Simulation summary

Q: What does r2SCAN give for GaAl5As6 (gallium aluminum arsenide) in Cm?
A: The calculated band gap Eg is 1.51 eV.

Q: What does SCAN give for an atomically thin sheet of InGaSeTe in R3m (number of layers: 2)?
A: The calculated band gap Eg is 0.51 eV.

Task: estimate the RPBE result for GaAl5P6 (gallium aluminum phosphide) in Pmm2.
Answer: calculated band gap Eg 1.75 eV

Task: estimate the r2SCAN+D3(BJ) result for an atomically thin sheet of ordered In0.5Ga0.5S in P63mc (number of layers: 3).
Answer: calculated band gap Eg 1.46 eV

Q: What does PBEsol give for In4ScAlAs5N in P3m1?
A: The calculated band gap Eg is 0.00 eV.

Q: What does PBE+D3(BJ) give for SnZnSSe in P3m1?
A: The calculated band gap Eg is 0.48 eV.

Task: estimate the PBE result for the (100) TiMoGe2Si2 surface in C2 (6.3 Å thick).
Answer: calculated band gap Eg 0.00 eV

Task: estimate the HSEsol result for a (0001) slab of AgCu3O2 (silver copper oxide) (~12 Å thick, indexed on the ordered crystal's axes, outermost O replaced by Se).
Answer: calculated band gap Eg 2.14 eV

Task: estimate the HSE06@PBE result for Sr2HfSnO6 (strontium hafnium tin oxide) in I4/m.
Answer: calculated band gap Eg 5.92 eV

As measured, CdTiO3 (R-3) has a band gap of 4.03 eV (film, 174.85 nm, UV-Vis transmission).
Q: What does HSE06+D3(BJ)-ATM give for ilmenite CdTiO3?
A: The calculated band gap Eg is 4.69 eV.

Experiment gives InTe (P63/mmc) a band gap of 1.8 eV (film, 2 layers, scanning tunnelling spectroscopy).
Task: estimate the HSE06@PBE result for an atomically thin sheet of InTe (indium telluride) in P63/mmc (number of layers: 3).
Answer: calculated band gap Eg 1.11 eV

Q: What does LDA give for intermetallic Ru2IrCo in I4/mmm?
A: The calculated band gap Eg is 0.00 eV.

Q: What does HSE06@PBE give for an atomically thin sheet of Si2GeP3?
A: The calculated band gap Eg is 2.48 eV.

Q: What does revPBE give for ordered Cs2Te2.5Se0.5 in Cm?
A: The calculated band gap Eg is 0.53 eV.

Task: estimate the r2SCAN result for a (100)-oriented surface of HfCoNiSi2 (hafnium cobalt nickel silicide) in P4/nmm (5.5 Å thick).
Answer: calculated band gap Eg 0.00 eV

Q: What does PBE give for the (11-20) intermetallic InAuPdSn surface in P3m1 (4.2 Å thick)?
A: The calculated band gap Eg is 0.00 eV.